DFT results

[DFT (PBE)] 3C-SiC (space group F-43m), +3% biaxial strain in the (001) plane, other dimensions held (remark: without LO-TO splitting): maximum zone-center phonon frequency (no LO-TO splitting) = 726 cm-1; vs expt.: unstrained SiC (3C (zinc blende), F-43m): highest zone-centre phonon = 797.5 cm⁻¹ (292 K, FTIR reflectance)
[SevenNet-l3i5 (machine-learned potential)] fluorite-type nickel disilicide, +0.75% shear strain between [001] and [110] (remark: without LO-TO splitting): maximum zone-center phonon frequency (no LO-TO splitting) = 275 cm-1
[DFT-LDA] CuAu-ordered GaAlAs2 (space group P-4m2), +1% biaxial strain in the (001) plane (remark: without LO-TO splitting): maximum zone-center phonon frequency (no LO-TO splitting) = 370 cm-1
[DFT-LDA] zinc blende gallium bismuthide, at 4 GPa (remark: without LO-TO splitting): maximum zone-center phonon frequency (no LO-TO splitting) = 208 cm-1
[PBE+D3(BJ)] zinc blende cadmium telluride (remark: without LO-TO splitting): maximum zone-center phonon frequency (no LO-TO splitting) = 144 cm-1; vs expt.: highest zone-centre phonon = 141 cm⁻¹ (Raman scattering)
[BLYP] trigonal AlIn2P2As (space group P3m1, no. 156) (remark: without LO-TO splitting): maximum zone-center phonon frequency (no LO-TO splitting) = 394 cm-1
[MACE-MPA-0 (machine-learned potential)] monoclinic Bi2Sn6AuAg (space group C2, no. 5) (remark: without LO-TO splitting): maximum zone-center phonon frequency (no LO-TO splitting) = 118 cm-1
[DFT (PBE)] defect chalcopyrite zinc indium selenide (remark: without LO-TO splitting): maximum zone-center phonon frequency (no LO-TO splitting) = 201 cm-1
[PET-OMat-S (machine-learned potential)] orthorhombic TaVGe4 (space group Pmc2_1, no. 26) (remark: without LO-TO splitting): maximum zone-center phonon frequency (no LO-TO splitting) = 308 cm-1
[DFT (PBEsol)] tetragonal ordered AlP0.5As0.5 (space group P-4m2, no. 115) (remark: without LO-TO splitting): maximum zone-center phonon frequency (no LO-TO splitting) = 413 cm-1
[DFT-LDA] scrutinyite (lead(IV) oxide), -1% biaxial strain in the (100) plane (remark: doubtful: it relaxed to a cell whose proportions differ from the given one's by over 8%; without LO-TO splitting): maximum zone-center phonon frequency (no LO-TO splitting) = 589 cm-1; vs expt.: unstrained PbO2 (P42/mnm): highest zone-centre phonon = 653 cm⁻¹ (Raman)
[PET-MAD-S 1.6 (machine-learned potential)] Ag2S (space group Pn-3m) (remark: without LO-TO splitting): maximum zone-center phonon frequency (no LO-TO splitting) = 351 cm-1